Computed values

At the GW (G0W0 from r²SCAN) level, the (001) surface of BiAlO3 (space group #54) (9.8 Å film) shows a calculated direct band gap of 3.891 eV.

According to HISS, the (100) surface of B2NP (space group #31) (12.9 Å film) has a calculated direct band gap of 2.551 eV.

At the SOGGA level, a sheet of W3MoS4Te4 (space group Cm) (1 layer) shows a calculated direct band gap of 1.324 eV.

At the HISS level, Ag2SnTe3 (space group #43) shows a calculated direct band gap of 0.469 eV and an orientationally averaged effective hole mass (harmonic average) of 0.167 m_e.

According to GW (G0W0 from PBE), the (001) surface of KLiO (space group Cmce) (9.6 Å film) has a calculated direct band gap of 4.022 eV.

At the sX-LDA level, the (110) surface of fergusonite LuNbO4 (space group C2/c) (14.0 Å film) shows a calculated direct band gap of 5.068 eV.

At the DFT-HSE06 level, the (100) surface of IrGeSe (space group #4) (11.2 Å film) shows a calculated direct band gap of 0.505 eV.

At the DFT-HSE06 level, the (010) surface of Ba5SnS6 (space group #12) (19.9 Å film) shows a calculated direct band gap of 2.558 eV.

According to TASK, the (001) surface of sodium monophosphide (NaP) (space group #19) (15.1 Å film) (remark: doubtful: the result may have an error that comes from the set-up or the analysis) has a calculated direct band gap of 1.934 eV.

According to HISS, the (010) surface of NaBH3 (space group #2) (12.7 Å film) has a calculated direct band gap of 5.790 eV.

At the HISS level, the (010) surface of ordered Sn0.5Ge0.5Te (space group #8) (4.3 Å film) shows a calculated direct band gap of 1.125 eV.

According to DFT-r2SCAN, Rb2HgO2 (space group #139) has a calculated direct band gap of 2.623 eV.

At the DFT-PBEsol level, the (010) surface of Cs2NaVO4 (space group #11) (15.3 Å film) shows a calculated direct band gap of 3.625 eV.

At the DFT-HSE06 level, the (001) surface of lithium peroxide (LiO) (space group #62) (15.4 Å film) shows a calculated direct band gap of 4.048 eV. Measurements on bulk LiO (P63/mmc) find an optical gap of 3.0 eV (powder, 295 K, UV/Vis diffuse reflectance).

At the DFT-HSE06 level, the (100) surface of SnGe2 (space group I-4m2) (8.4 Å film, hydrogen-capped) shows a calculated direct band gap of 1.029 eV.

According to DFT (LDA), LiH2N (space group #15) has a calculated direct band gap of 2.406 eV.